Computed values

the ordered Hf₀.₅Zr₀.₅C (110) surface [P4/mmm] (7.0 Å thick) was studied in DFT (r2SCAN), where its density of states N(E) averaged over approximately EF ± 0.2 eV equals 0.159 states/eV per atom.
the gold (111) surface (11.8 Å thick) was studied in revPBE+D3(BJ), where its density of states N(E) averaged over approximately EF ± 0.2 eV equals 0.299 states/eV per atom.
Within DFT (PBE), Al3InSb3As [R3m] is found to have a compression modulus of 49 GPa.
A sheet of Bi₃SbO₂S₄ was studied in HSE06+D3(BJ) (remark: doubtful: it includes the strain energy of another functional's geometry), where its mixing enthalpy ΔH_mix with respect to Sb₂OS₂ and Bi₂OS₂ in the same 2D structure equals -22.48 meV per atom.
Within DFT (PBEsol), the (001) surface of HfPtSi [Pnma] (7.5 Å film) is found to have a vacuum work function of 4.08 eV.
A silicon substitutional on antimony (Si_{Sb}) in a sheet of BiSbTe₃ (25% Si-doped, at an in-plane biaxial strain of +0.8%) was studied in DFT (PBE) (remark: doubtful: the moment doesn't fit the electron count, so bands are partly filled on this k-mesh), where its net spin magnetisation per cell equals 0.778 μ_B and its maximum spin magnetic moment on a single atom equals 0.146 μ_B.
ScInGa₂O₆ [Cm] was studied in MACE-MPA-0+D3(BJ) (machine-learned potential), where its G_VRH equals 24.16 GPa, its polycrystalline Young's modulus (Hill) equals 67.59 GPa, its maximum zone-centre phonon frequency ω_max of the modelled cell equals 733.5 cm-1, its ΔE_mix vs. Cm InGaO₃ and Cm ScGaO₃ equals 10.23 meV per atom, its νH equals 0.399 and its longitudinal sound speed in the polycrystalline material equals 5.099 km/s.
Within MACE-MPA-0 (machine-learned potential), Sr₃Sn₂O₇ [Cmcm] is found to have a formation enthalpy of -2.47 eV/atom.
the ordered ZnS₀.₅Se₀.₅ (010) surface [Cm] (7.8 Å thick) was studied in DFT (PBEsol), where its surface formation energy equals 0.40 J/m².
Within DFT (PBEsol), tetragonal sodium thiophosphate is found to have a cell volume per atom of 20.8 Å3/atom. As measured, Na3PS4 (P-421c) has a volume of 21.44 Å³/atom (300 K, diffraction).
A (001) film of Fe₄Ni (about 7 Å thick, with tungsten in place of the outermost iron) was studied in DFT (r2SCAN), where its magnetization M equals 1.27 μ_B/atom.
Within WC, the indium antimonide (110) surface (9.2 Å thick) is found to have a valence band maximum below the vacuum level of 4.46 eV. As measured, the (110) surface of InSb (F-43m) has an ionisation energy of 4.77 eV (single crystal, (110) face, 300 K, p-type, 5e14 cm-3, photoelectric emission).
Within DFT (PBE), the bcc iron (001) surface [Im3̄m] (4.2 Å thick) is found to have a vacuum work function of 3.79 eV. Measurements on the (001) surface of Fe (Im-3m) find a work function of 4.4 eV ((001) face, approximate value).
Within PBEsol+D3(BJ), the (11-20) surface of Al2PAs [R3m] (17.7 Å film) is found to have a conduction band minimum below the vacuum level of 4.50 eV.
A sheet of Ge2Sb4SeTe7 [Cm] (1 layer) was studied in DFT (r2SCAN) (remark: doubtful: it includes the strain energy of another functional's geometry), where its formation enthalpy equals -0.10 eV/atom.
Within DFT (PBE), MnVO₄ [Cmmm] is found to have a density of states N(E) averaged over approximately EF ± 0.2 eV of 0.425 states/eV per atom and a maximum spin magnetic moment on a single atom of 2.555 μ_B.